First-principles data

compound; symmetry; system; method; result
CaMo2O4; Fd-3m; -; r²SCAN+U; "density 5.15 g/cm^3; E_compound − E_competing phases 14 meV atom⁻¹"
MnPd2As; I4/mmm; -; r²SCAN; cell volume per atom 15.2 Å3/atom
LiCaC2N; P1; -; HSE; calculated band gap 3.34 eV
Cs2K3AgAs2; R-3m; -; DD-RSH-CAM with spin-orbit coupling; calculated DD-RSH-CAM minimum direct gap minus fundamental gap 0.16 eV
K2CrOF5; Cmcm; -; r²SCAN+U fit to orders; "magnon bandwidth from energy mapping 0.000 meV; Curie-Weiss temperature from energy mapping -1 K; magnon velocity from energy mapping 0.2 km s⁻¹"
LaPtAu; Imm2; -; r²SCAN+rVV10; "density 12.88 g/cm^3; cohesive energy of the solid 5.68 eV atom⁻¹; density of states at the Fermi energy 0.532 per eV per atom"
Ag3Au2In5Se10; P1; -; HSE; calculated band gap 1.47 eV
HfGe2O6; P-31m; -; GGA-PBE; "density 7.24 g/cm^3; E_compound − E_competing phases 21 meV atom⁻¹; cohesive energy of the solid 5.82 eV atom⁻¹"
CuMnTeI; I2_12_12_1; -; HSE; cell volume per atom 30.8 Å3/atom
Sn5Sb2Te8; R-3m; -; r²SCAN+rVV10; "density 6.36 g/cm^3; E_compound − E_competing phases 5 meV atom⁻¹; cohesive energy of the solid 3.09 eV atom⁻¹"
Nb2SeI6; Cc; -; r²SCAN+rVV10; cell volume per atom 36.5 Å3/atom
MnNbO4; P-1; pH: 0; a Pourbaix diagram (r²SCAN, with tabulated energies of ions and oxides); "max. ΔG_pbx (pH 0, 1.23 to 1.8 V) 0.24 eV atom⁻¹; maximum fraction of atoms other than O and H dissolved or released as gas at pH 0 between 1.23 and 1.8 V 50 %; Pilling–Bedworth ratio for the O-containing solids formed at the material's least stable point from 1.23 to 1.8 V at pH 0 0.6"
KDy2NiO5; Pnma; -; r²SCAN+U; "density 7.06 g/cm^3; E_compound − E_competing phases 36 meV atom⁻¹"
MnVF4; Cmmm; -; r²SCAN+rVV10; magnetic moment per atom 0.33 μB per atom
MgV2B6; P6/mmm; -; GGA-PBE; E_form -0.54 eV atom⁻¹
CdGa2S4; P-42c; -; r²SCAN; E_form -0.83 eV atom⁻¹